Simulation summary

r2SCAN meta-GGA gives KTe3O6F [R-3] a G of 16 GPa and a Young modulus of 42 GPa.
an optimally tuned hybrid (PBE-based, with a spin-orbit correction) gives Cd3(BO3)2 [Pnnm] a theoretical optimally tuned hybrid-functional separation between the lowest direct gap and the fundamental gap of 0.00 eV.
r2SCAN meta-GGA predicts that Mn2As [P4/nmm] has a bulk modulus B of 75 GPa.
r2SCAN meta-GGA predicts that MgScCrS4 [No. 74] has a net magnetic moment μ of 0.00 Bohr magnetons per atom.
HSE06 hybrid DFT predicts that ZnAlPSe [No. 160] has a theoretical smallest valence-to-conduction band separation at the same k-point of 3.12 eV.
r2SCAN meta-GGA gives CaMgF4 [No. 13] a cell volume per atom of 12.3 Å³ per atom.
r2SCAN meta-GGA gives monoclinic zirconium(IV) oxide [No. 14] a formation enthalpy of -3.74 eV/atom. In experiments on ZrO2 (P21/c), the formation enthalpy is -3.804 eV/atom (monoclinic).
r2SCAN meta-GGA predicts that Na4Sr2SiP4 [No. 9] has a formation enthalpy of -0.82 eV/atom.
r2SCAN+DMFT at 600 K with a fixed double counting gives Y2RuGe2 [No. 12] a magnetic-ion character at the poorer band edge in DMFT, set to 0 if gapless or if a wide band determines the gap of 0.00 %.
r2SCAN meta-GGA predicts that Sc4Fe4Ge7 [I4/mmm] has a spin-induced phonon frequency shift at the Gamma point of 65 cm-1 and a min ω_opt(Γ) over both magnetic orders of 35 cm-1.
r2SCAN meta-GGA gives alpha-trilithium hexahydroaluminate a bulk modulus B of 37 GPa. When it is measured, the bulk modulus is 32 GPa (powder, synchrotron X-ray diffraction in a diamond anvil cell).
r2SCAN+rVV10 predicts that Cu2ZnGeTe4 [I-42m] has a theoretical band-gap energy of 0.00 eV.
AFQMC on the volume (with the RPA's size correction) gives MgZrN2 [I41/amd] a B_AFQMC of 189.7 GPa, an AFQMC atomic volume of 11.41 Å³ per atom and a volume correction ΔV/V from AFQMC of -0.3 %.
r2SCAN meta-GGA gives Sc3OsO [No. 63] a formation enthalpy of -1.53 eV/atom.
r2SCAN meta-GGA gives a (010)-oriented NdNiO3 surface [No. 62] a specific surface energy of 1.79 J m-2.
r2SCAN meta-GGA predicts that BaSrAl4O8 [No. 4] has a volumetric mass density of 3.83 g/cm3, an E_compound − E_competing phases of 21 meV atom⁻¹ and a cohesive energy per atom of 6.24 eV/atom.
r2SCAN+rVV10 predicts that Ca2ZrO4 [No. 55] has a bulk modulus B of 137 GPa.
r2SCAN+rVV10 gives GeSb4Se4 [No. 164] a theoretical band-gap energy of 0.00 eV.
r2SCAN meta-GGA gives calcium yttrium aluminate [No. 107] a bulk modulus B of 180 GPa.
DFT (HSE06) gives VSi2O6 [C2/c] a HSE06 generalized Kohn–Sham gap underlying the G₀W₀ calculation of 2.64 eV.
r2SCAN meta-GGA gives Hf3ZnO [No. 221] a G of 19 GPa and a Young modulus of 55 GPa.
r2SCAN meta-GGA predicts that Ni3Ir13 [No. 38] has a maximum atomic magnetic moment μ_max of 0.83 Bohr magnetons, a μ_0M_s of 0.00 T, a spin polarization ratio at the Fermi energy (absolute value) of 0.00 % and an E(lowest non-FM order) − E(FM) of -8.4 meV per magnetic atom.
r2SCAN meta-GGA predicts that a (01-12)-oriented Hf6Zn7 surface [No. 166] has a WF of 3.83 eV.
r2SCAN meta-GGA predicts that Sr3Ga(BO3)3 [R-3] has a net magnetic moment μ of 0.00 Bohr magnetons per atom.
r2SCAN meta-GGA gives Ag2BeGeS4 [No. 82] a cell volume per atom of 19.8 Å³ per atom.
r2SCAN+U gives NiAsO3 [P21/c] a G of 38 GPa and a Young modulus of 101 GPa.
r2SCAN+rVV10 gives CsPr(TeO3)2 [No. 164] a cell volume per atom of 25.8 Å³ per atom.
HSE06 hybrid DFT predicts that alpha-trisilicon tetranitride has a theoretical band-gap energy of 6.14 eV. Experimentally, Si3N4 (P31c) has an optical gap of 5.6 eV (powder, diffuse reflectance edge).
r2SCAN meta-GGA gives a (221)-oriented ScNi3 surface [No. 221] a WF of 3.90 eV.
AFQMC on the volume (with the RPA's size correction) gives YAP (yttrium monoaluminate) a B_AFQMC of 206.9 GPa, an AFQMC atomic volume of 10.21 Å³ per atom and a volume correction ΔV/V from AFQMC of 0.3 %. Experimentally, YAlO3 (Pnma) has a bulk modulus of 192 GPa (isothermal equation of state from diffraction to 8.8 GPa). Experimentally, YAlO3 (P63/mmc) has a volume of 12.34 Å³/atom (diffraction).
the RPA on formation and cohesion (on r2SCAN's orbitals) gives Sc3Se4 [No. 65] a RPA energy of formation ΔEf of -1.90 eV/atom and a RPA cohesive energy of 4.94 eV/atom.
r2SCAN meta-GGA gives a (111)-oriented InGaN2 surface [No. 122] (remark: may be polar) a specific surface energy of 2.16 J m-2.